Calculated properties

With PBE+D3(BJ), we obtain for a substitutional Al impurity at the Sn site (Al_Sn) in tetragonal SnO (1 in 16) a lattice constant a of 3.816 Å, a lattice constant c of 4.673 Å, a mean distance from the doped site to its 4 nearest neighbours of 1.831 Å and a change in volume per atom of -2.492 %. Measurements on SrPd2Ge2 (I4/mmm) find a = 4.409, c = 10.127 Å (X-ray diffraction). Calculations on SrPd2Ge2 in I4/mmm, tetragonal with DFT-r2SCAN yield a lattice constant a of 4.402 Å and a lattice constant c of 10.28 Å. When Fe2Si (P-3m1) is measured, a = 3.978, c = 5.069 Å (single crystal, single-crystal X-ray diffraction). When Fe2Si (phase not stated) is measured, the density is 7 g/cm³. Calculations on Fe2Si in P-3m1, trigonal with DFT-PBEsol yield a lattice constant a of 3.902 Å, a lattice constant c of 4.799 Å, a density of 7.337 g/cm³, a mean distance to the nearest neighbour of 2.369 Å and a shortest distance between two atoms of 2.354 Å. With DFT-r2SCAN, we obtain for Sn5Ge3Si2 in Cm, monoclinic a lattice constant a of 7.433 Å, a lattice constant b of 4.294 Å and a lattice constant c of 17.84 Å. As measured, O3I (P-1) has a = 5.006, b = 6.741, c = 6.795 Å (on the paper's own axes). Calculations on O3I in P-1, triclinic with PBE+D3(BJ) yield a lattice constant a of 5.105 Å, a lattice constant b of 6.796 Å, a lattice constant c of 6.846 Å, a density of 5.182 g/cm³, a mean distance to the nearest neighbour of 1.868 Å and a mean spacing of the layers of 4.871 Å. Calculations on Au2In3Sn in R3m, rhombohedral with DFT-PBEsol yield a lattice constant a of 4.648 Å, a lattice constant c of 22.77 Å, a density of 10.02 g/cm³, a mean distance to the nearest neighbour of 2.832 Å and a shortest distance between two atoms of 2.817 Å. With rVV10, we obtain for Ti substituting for Sc in ScVBr6 in P-31m (1 in 6) a lattice constant a of 6.511 Å, a lattice constant c of 6.357 Å, a mean distance from the doped site to its 6 nearest neighbours of 2.558 Å and a change in volume per atom of -0.575 %. Calculations on Y2Hf2O7 pyrochlore with DFT-PBE yield a lattice constant a of 10.50 Å, a density of 7.418 g/cm³, a mean distance to the nearest neighbour of 2.128 Å and a mean distance from Hf to its 6 nearest neighbours of 2.073 Å. Calculations on P substituting for Te (next to 2 Cd and 2 Hg) in Cd2HgSeTe2 in Imm2 (1 in 10) with DFT-PBE yield a lattice constant a of 4.567 Å, a lattice constant b of 4.571 Å, a lattice constant c of 19.20 Å, a mean distance from the doped site to its 4 nearest neighbours of 2.511 Å and a change in volume per atom of -2.627 %. Calculations on a substitutional N impurity at the S site (N_S) in Mg2SO in P4/mmm, tetragonal (under +0.5% of biaxial strain in the (001) plane, 1 in 8) with DFT-PBEsol yield a lattice constant a of 3.418 Å, a lattice constant c of 4.660 Å, a mean distance from the doped site to its 6 nearest neighbours of 2.165 Å and a change in volume per atom of -1.768 %. With DFT-PBE, we obtain for Ge3SSeTe in Cm, monoclinic (under -1.5% of biaxial strain in the (11-20) plane) a lattice constant a of 6.841 Å, a lattice constant b of 4.026 Å and a lattice constant c of 10.26 Å. Calculations on a substitutional Sb impurity at the Ge site (Sb_Ge) (site 1 of 3) in Ge3Si5 in Pmm2, orthorhombic (1 in 12) with DFT-PBEsol yield a lattice constant a of 3.922 Å, a lattice constant b of 3.936 Å, a lattice constant c of 11.05 Å, a mean distance from the doped site to its 4 nearest neighbours of 2.593 Å and a change in volume per atom of 1.087 %. With DFT-PBEsol, we obtain for a substitutional Mg impurity at the Tl site (Mg_Tl) in tetragonal TlInSe2 (12.5% Mg) a lattice constant a of 7.978 Å, a lattice constant c of 6.820 Å, a mean distance from the doped site to its 10 nearest neighbours of 3.288 Å and a change in volume per atom of -0.277 %. Calculations on Ag substituting for Pt in FePt2Ni3 in P4/mmm (25% Ag) with DFT-PBEsol yield a lattice constant a of 2.646 Å, a lattice constant c of 10.56 Å, a mean distance from the doped site to its 12 nearest neighbours of 2.646 Å and a change in volume per atom of 0.679 %. Calculations on Nb substituting for Hf (site 2 of 2) in Hf3ZrO8 in Pmm2 (1 in 6) with DFT-PBEsol yield a lattice constant a of 3.557 Å, a lattice constant b of 7.122 Å, a lattice constant c of 5.129 Å, a mean distance from the doped site to its 4 nearest neighbours of 2.011 Å and a change in volume per atom of -0.343 %. With r2SCAN+D3(BJ), we obtain for NbMoSe3Te in P3m1, trigonal a lattice constant a of 3.429 Å and a lattice constant c of 13.23 Å.